crystal & space group & case & functional & remark & result & experimental value \\
\hline
Zn2Cd2Se2TeS & P3m1 & - & PET-MAD-S 1.6 (machine-learned potential) & - & elastic modulus C44 16.67 GPa; Voigt-Reuss-Hill Poisson ratio ν_VRH 0.329; polycrystalline longitudinal sound velocity 3.835 km s⁻¹; transverse sound velocity v_t of the polycrystalline aggregate 1.935 km s⁻¹; Debye temperature from elastic wave velocities 217.5 K & - \\
MgCdZn2S4 & P3m1 & +1% biaxial strain in the (0001) plane & PBEsol & - & strain energy 1.291 meV atom⁻¹; avg. in-plane stress (+ = tension) 1.111 GPa & - \\
TiVS2Te2 & P3m1 & - & PBE+D3(BJ) & - & electronic DOS in a window of about ±0.2 eV centered on the Fermi energy 0.566 states/eV per atom; DOS spin polarization near E_F -33.48 %; largest on-site spin moment 0.516 μ_B & - \\
LaFeO3 & P3m1 & on the lattice of LaScO3 & PBE & - & net magnetic moment μ 1.00 μB per atom & unstrained LaFeO3 (orthorhombic perovskite, Pnma): saturation moment per atom = 0.0088 μB (single crystal, in a saturating field, weak ferromagnetic moment of canted antiferromagnet, bulk) \\
Al2GaScN4 & P-42m & - & r²SCAN & - & lowest zone-center optical phonon frequency (negative if imaginary) 230.2 cm⁻¹ & - \\
ZnCdS2 & P-4m2 & biaxially strained by -4.5% in the (001) plane, cell otherwise fixed & HSE06 & - & calculated lowest direct bandgap 2.378 eV & - \\
SnLiSb & Cmc2_1 & - & PBEsol & - & ΔH_f -0.25 eV atom⁻¹ & - \\
cadmoselite (CdSe) & - & - & HSE06@PBE & - & calculated band gap 1.46 eV & band gap = 1.8 eV (hexagonal) \\
GaIn5P6 & P3m1 & uniaxially strained by +0.75% along [0001] & PBEsol & - & electron effective mass 0.05 m0 & - \\
Cu2LaSi2 & I4/mmm & - & r²SCAN & - & electronic DOS in a window of about ±0.2 eV centered on the Fermi energy 0.273 states/eV per atom & - \\
Sn2Cs2Cl3Br3 & P4mm & biaxially strained by +1.6% in the (110) plane, cell otherwise fixed & PBEsol & - & orientationally averaged effective hole mass (harmonic average) 0.191 m0; avg. in-plane stress (+ = tension) 0.546 GPa & - \\
CaMgMn2Bi4 & Pmm2 & at 6 GPa & r²SCAN & - & electronic DOS in a window of about ±0.2 eV centered on the Fermi energy 0.336 states/eV per atom; largest on-site spin moment 3.996 μ_B & - \\
wurtzite BN & - & - & mBJ & - & orientationally averaged effective hole mass (harmonic average) 0.712 m0 & - \\
CoZrSi2 & Pmn2_1 & - & PBEsol & - & volumetric mass density 6.161 g cm⁻³; average nearest-neighbor distance ⟨d_NN⟩ 2.417 Å; unit cell dimension a 3.802 Å; cell length b 5.693 Å; unit-cell parameter c 5.139 Å; mean distance d_avg of the 7 nearest atoms from the Co site 2.419 Å & - \\
PrSbTe & P4/nmm & - & WC & - & DOS spin polarization near E_F 95.14 %; largest on-site spin moment 2.006 μ_B & - \\
FeRu & Pm-3m & - & PW91 & - & elastic modulus C12 194.2 GPa; elastic modulus C44 149.8 GPa; largest on-site spin moment 2.399 μ_B; Voigt-Reuss-Hill Poisson ratio ν_VRH 0.319; polycrystalline longitudinal sound velocity 5.855 km s⁻¹; transverse sound velocity v_t of the polycrystalline aggregate 3.018 km s⁻¹ & - \\
Hf2CN & P2/m & - & optB88-vdW & - & electronic DOS in a window of about ±0.4 eV centered on the Fermi energy 0.223 states/eV per atom & - \\
BiAgO2 & P4mm & pressure: 3 GPa & PBEsol & doubtful & unit-cell parameter c 3.516 Å & - \\
alpha-quartz SiO2 & P3121 & -0.75% biaxial strain in the (0001) plane & PET-OMat-S (machine-learned potential) & - & V/N 13.1 Å³ per atom & unstrained SiO2 (P3221): volume = 12.56 Å³/atom (diffraction) \\
TaLaBa2O6 & R-3 & +3% biaxial strain parallel to (0001) & HSE06@PBE & - & calculated band gap 5.00 eV & - \\
AlB3N4 & Imm2 & pressure: 2 GPa & PBE+D3(BJ) & - & unit cell dimension a 2.634 Å; cell length b 12.07 Å; unit-cell parameter c 4.703 Å; volumetric mass density 2.565 g cm⁻³; average nearest-neighbor distance ⟨d_NN⟩ 1.497 Å; shortest B nearest-neighbour distance 1.364 Å & - \\
WMoO6 & P4/n & +1% biaxial strain in the (001) plane & TPSS & doubtful & strain energy -0.068 meV atom⁻¹; avg. in-plane stress (+ = tension) 0.580 GPa & - \\
In2O3 & P3_121 & -0.5% biaxial strain parallel to (11-20) & r²SCAN & - & out-of-plane strain normal to (11-20) 0.459 % & - \\
Fe2SSe & P-6m2 & pressure: 2 GPa & PBEsol & - & relative change in volume ΔV/V_0 -1.075 % & - \\
TiTe2 & - & nanosheet, ε_biax = +1.2% in plane & LDA & - & E_vac − E_F 5.07 eV & - \\
Cs2MnS2 & Ibam & - & PBEsol & doubtful & electron effective mass 4.97 m0 & - \\
HfTiO4 & R-3m & - & r²SCAN & doubtful: it includes the strain energy of another functional's geometry & ΔH_f -3.43 eV atom⁻¹ & HfTiO4 (orthorhombic alpha-PbO2 type, disordered, Pbcn): formation enthalpy = -2034 kJ/mol (powder, 298 K, oxide-melt solution calorimetry with tabulated oxide enthalpies) \\
FeMn3Ge4 & R3 & pressure: 4 GPa & PBE & - & electronic DOS in a window of about ±0.2 eV centered on the Fermi energy 0.530 states/eV per atom; DOS spin polarization near E_F -50.10 %; largest on-site spin moment 2.005 μ_B & - \\
AuLuGe & P6_3mc & [11-20] axis strained by +1.5%, remaining dimensions unchanged & PBE & - & average nearest-neighbor distance ⟨d_NN⟩ 2.763 Å; shortest Au nearest-neighbour distance 2.668 Å; distance from Au to its farthest first-shell neighbor 2.958 Å & - \\
WC & R3m & biaxially strained by -3.6% in the (0001) plane, cell otherwise fixed & rev-vdW-DF2 & - & electronic DOS in a window of about ±0.2 eV centered on the Fermi energy 0.368 states/eV per atom; ⟨v_F⟩ 4.729 10⁵ m/s; strain energy 80.89 meV atom⁻¹; avg. in-plane stress (+ = tension) -37.44 GPa & - \\
InGa3Te4 & P3m1 & +1.5% uniaxial strain along [1-100] & rVV10 & - & V/N 33.1 Å³ per atom & - \\
Zr3Si3N8 & R-3m & in the Zr3Ge3N8 lattice & PBEsol & - & lowest zone-center optical phonon frequency (negative if imaginary) 94.26 cm⁻¹; average electronic part of the relative permittivity 8.966; direction-averaged n(0) 2.994 & - \\